Calculated properties

MgCdZn5Te7 in R3m by r²SCAN+D3(BJ) -> theoretical direct band gap 1.690 eV
RbGaO2 in I-42d by DFT (r2SCAN) -> conduction-band effective mass 0.37 m₀
Mg2Co3Ga in R-3m by DFT (r2SCAN) -> magnetization M 0.70 Bohr magnetons per atom
hexagonal GaS, +2% uniaxial strain along [11-20] by rVV10 (remark: without LO-TO splitting) -> highest optical phonon frequency at Γ 338 cm-1; vs measured: unstrained GaS (β, P63/mmc): highest zone-centre phonon 360.7 cm⁻¹ (298 K, A1g mode, Raman)
Ta5Ru in P4/mmm by PET-MAD-S 1.6 (machine-learned potential) -> volume per atom 17.2 A^3/atom
B3As2N in P3m1 by DFT (r2SCAN) -> theoretical band-gap energy 0.00 eV
CuHg2AlSe4 in I-4 by B1WC -> theoretical band-gap energy 0.72 eV
ZrZn2Ge in P4/mmm by DFT (PBEsol) (remark: without LO-TO splitting) -> highest optical phonon frequency at Γ 247 cm-1
Sc4Ru3In in P4/mmm by HSE12s -> theoretical band-gap energy 0.00 eV
Mg3Sc3Au2 in P-62m by PET-OMat-S (machine-learned potential) -> elastic stiffness coefficient c44 35.30 GPa, Hill-averaged Poisson ratio 0.320, longitudinal wave velocity of the polycrystalline aggregate 4.236 km s⁻¹, vt (polycrystal) 2.179 km s⁻¹, elastic Debye temperature θD 260.4 K
AgCu in P6_3/mmc, on the lattice of SnCu by BEEF-vdW -> frequency of the lowest Γ-point optical mode (negative values denote imaginary frequencies) 56.77 cm-1
AlBN2 in Pmn2_1 by vdW-DF2 -> theoretical direct band gap 4.809 eV
Al2Si2O7 in C2/m by AM05 -> conduction-band effective mass 0.42 m₀
Fr3HCl2 in P-3m1 by PBE0+SOC -> theoretical band-gap energy 4.31 eV
ScNiSi in P-62m by r²SCAN+rVV10 -> DOS within ~0.2 eV of EF 0.344 states/eV per atom
Sc3CuAl3Ge2 in P-62m by hybrid DFT (HSE06) -> theoretical band-gap energy 0.00 eV
Ga2B2AsSb3 in R3m by DFT (r2SCAN) -> frequency of the lowest Γ-point optical mode (negative values denote imaginary frequencies) 47.46 cm-1
Ni2PbO4 in Fd-3m by HISS (remark: without LO-TO splitting) -> highest optical phonon frequency at Γ 695 cm-1
HfZrCN in Pmm2 by hybrid DFT (HSE06) -> formation energy -1.30 eV atom⁻¹
CdZnO2 in P6_3/mmc by WC -> theoretical band-gap energy 0.39 eV
Ca2Mg2SnGe in Imma by DFT (r2SCAN) -> volume per atom 25.6 A^3/atom
Cd5S2Se2Te in R3m by DFT (LDA) -> volume per atom 21.8 A^3/atom
chalcopyrite CuAlSe2 in I-42d, +2.25% uniaxial strain along [110] by LC-ωPBE -> volume per atom 21.3 A^3/atom; vs measured: unstrained CuAlSe2 (I-42d): volume 21.54 Å³/atom (diffraction)
BaCaZnP2 in Cmc2_1 by DFT (r2SCAN) -> volume per atom 24.9 A^3/atom
1T-SnSe2 by optB88-vdW (remark: without LO-TO splitting) -> highest optical phonon frequency at Γ 226 cm-1
CuGa3P2Te2 in P-4m2 by SG4 -> bulk modulus 70 GPa
Ga2AlBSb4 in I-42m by r²SCAN-L -> volume per atom 26.0 A^3/atom
Zr2AgAuZn2 in Amm2 by DFT (PBEsol) -> DOS within ~0.4 eV of EF 0.542 states/eV per atom, highest Γ-point phonon frequency of the simulation cell 234.0 cm-1, mixing energy relative to ZrAgZn and ZrAuZn in the P-6m2 structure -1.365 meV/atom
LuH2Br in R-3m by rVV10 -> bulk modulus 43 GPa
Sr2GeO4 in P2_1/c by rigid-ion Morse (force field) -> volume per atom 15.5 A^3/atom
MgBe2P2 in P-3m1 by B1WC -> theoretical direct band gap 3.652 eV
TaNiSi in F-43m, at 15 GPa by DFT (r2SCAN) -> DOS within ~0.2 eV of EF 0.661 states/eV per atom, mean Fermi velocity ⟨vF⟩ 4.176 10⁵ m/s, intraband plasma frequency ωp (isotropic average) 5.001 eV, product of resistivity and electron mean free path, averaged over directions 8.933 10⁻¹⁶ Ω m²